Calculated properties

formula	space group	case	functional	remark	result	expt.
NaCaLaCl6	No. 149	-	AM05	-	wavenumber of the lowest-lying optical phonon at the Brillouin zone centre (negative if imaginary) 29.81 cm^-1	-
PbCl2	-	2D form, strained +1.5% along both in-plane axes	GGA-PBE	-	computed minimum direct band gap 3.654 eV	-
rock-salt ZrN	No. 225	-	MACE-MPA-0 (machine-learned potential)	-	B0 250 GPa	bulk modulus 248 GPa
Li2AlBZrO6	R3m	-	r²SCAN	doubtful: it includes the strain energy of another functional's geometry	formation energy from the elements -2.70 eV per atom	-
Mg4GeSiO8	F-43m	-	PBE0	-	computed minimum direct band gap 6.598 eV	-
orthorhombic MgSiN2	No. 33	+2.4% biaxial strain in (010), no Poisson relaxation	GGA-PBEsol	-	wavenumber of the lowest-lying optical phonon at the Brillouin zone centre (negative if imaginary) 207.8 cm^-1; average electronic part of the relative permittivity 4.497	-
NbTa5IrPt	No. 25	at the lattice parameters of NbMo5IrPt	r²SCAN	-	avg. NN distance rNN 2.571 Å; average nearest-neighbor distance at the 14-coordinate Ta site 2.913 Å	-
Ag2In	No. 25	(100) plane strained biaxially by -1.2%	GGA-PBE	-	volume per atom 20.0 Å^3/atom	-
dhcp Al	-	-	GGA-PBEsol	-	lattice parameter a 2.837 Å; c-axis length 9.351 Å; ρ 2.749 g/cm^3; avg. NN distance rNN 2.837 Å	Al (phase not stated): density 2.7 g/cm³ (4.2 K, 99.7% purity)
rock-salt AlP	No. 225	-	GGA-PBE	-	average DOS within approximately ±0.2 eV of the Fermi level 0.339 states/eV per atom; average vF 6.496 10⁵ m/s; relative energy vs. the wurtzite polymorph 283.7 meV per atom	-
TaSi5Ge6	No. 115	P = 4 GPa	GGA-PBEsol	-	volume per atom 20.8 Å^3/atom	-
CuGaSSe	No. 25	(001) plane strained biaxially by +2%	GGA-PBE	-	lattice parameter a 3.935 Å; unit cell dimension b 3.992 Å; c-axis length 5.449 Å; ρ 4.740 g/cm^3; avg. NN distance rNN 2.366 Å; shortest bond length from S to its first coordination sphere 2.311 Å	-
TiWO5	No. 26	-	r²SCAN	-	computed energy gap 2.61 eV	-
Hf3ZrO8	P-42m	+2% uniaxial strain along [001]	revPBE	-	computed minimum direct band gap 4.634 eV	-
CrTiVN3	No. 164	-	GGA-PBEsol	-	ρ 6.084 g/cm^3; avg. NN distance rNN 2.054 Å; lattice parameter a 2.944 Å; c-axis length 14.03 Å; average nearest-neighbor distance at the 6-coordinate V site 2.058 Å	-
LaIr3Si2	No. 191	P = 5 GPa	r²SCAN	-	lattice parameter a 5.586 Å; c-axis length 3.645 Å; ρ 13.01 g/cm^3; avg. NN distance rNN 2.565 Å; shortest bond length from Si to its first coordination sphere 2.433 Å; maximum first-shell bond length around silicon 2.433 Å	-
zinc-blende AlAs	F-43m	-1% biaxial strain in the (001) plane	GFN1-xTB (tight binding)	-	total energy per atom referenced to zero strain 1.044 meV per atom; mean in-plane normal stress in the tension-positive convention -0.804 GPa	-
AlB2N3	P63mc	+1% biaxial strain in the (0001) plane	GW (G0W0@PBEsol)	-	computed minimum direct band gap 6.834 eV	-
PdAsSe	Immm	at 20 GPa	PBE+D3(BJ)	-	lattice parameter a 3.546 Å; unit cell dimension b 5.264 Å; c-axis length 10.05 Å; ρ 9.218 g/cm^3; avg. NN distance rNN 2.542 Å; shortest bond length from Pd to its first coordination sphere 2.533 Å	PdAsSe (kalungaite, Pa-3) at ambient pressure: density 7.59 g/cm³ (calculated from X-ray cell, natural mineral)
Na2CO3	C2/m	+1% biaxial strain in the (010) plane	GGA-PBE	doubtful	directional harmonic mean hole mass ⟨1/mh*⟩⁻¹ 3.091 m_e	-
YAgZnP2	No. 156	-	PET-MAD-S 1.6 (machine-learned potential)	-	wavenumber of the lowest-lying optical phonon at the Brillouin zone centre (negative if imaginary) 75.08 cm^-1	-
PtCoSi2	Pmc21	+2.4% uniaxial strain along [100], other dimensions held	LDA	-	computed energy gap 0.00 eV	-
Al2AsSb	Pmn21	on the lattice of Ga2AsSb	PET-OMat-S (machine-learned potential)	-	arithmetic mean of the Voigt and Reuss shear moduli 33.64 GPa; E_VRH 84.07 GPa; ν_VRH 0.250; longitudinal sound velocity vl (polycrystalline) 5.094 km/s; vt (polycrystal) 2.942 km/s; Debye temperature ΘD from the average sound velocity 325.0 K	-
Bi2RuFeO6	No. 146	uniaxially strained by +2.4% along [0001]	r²SCAN	-	net spin moment 0.49 μ_B/atom	-
MgSnP2	P3m1	-	revPBE	doubtful	elastic modulus C44 17.57 GPa; ν_VRH 0.306; longitudinal sound velocity vl (polycrystalline) 4.880 km/s; vt (polycrystal) 2.578 km/s; Debye temperature ΘD from the average sound velocity 287.2 K	-
MnNiP2S6	No. 5	-	HSE03	-	net spin moment 0.30 μ_B/atom	-
MgCd2S3	No. 186	(10-10) plane strained biaxially by +2%	GGA-PBE	-	directional harmonic mean hole mass ⟨1/mh*⟩⁻¹ 0.468 m_e; total energy per atom referenced to zero strain 4.471 meV per atom; mean in-plane normal stress in the tension-positive convention 1.549 GPa	-
matlockite-type SrFBr	No. 129	-	PBE+D3(BJ)	-	volume per atom 22.0 Å^3/atom	-
RuGa3	No. 136	-	GGA-PBEsol	-	volume per atom 17.4 Å^3/atom	volume 17.56 Å³/atom (diffraction)
O	No. 154	-	r2SCAN+D3(BJ)	-	ρ 2.295 g/cm^3; avg. NN distance rNN 1.431 Å; lattice parameter a 6.267 Å; c-axis length 3.064 Å; average nearest-neighbor distance at the 2-coordinate O site 1.431 Å	O2 (solid): density 1.366 g/cm³ (50 K)
AsTe2I	No. 51	-	PET-MAD-S 1.6 (machine-learned potential)	-	volume per atom 33.6 Å^3/atom	-
KCuMoN2	No. 115	uniaxially strained by -0.5% along [100]	GGA-PBE	-	volume per atom 16.7 Å^3/atom	-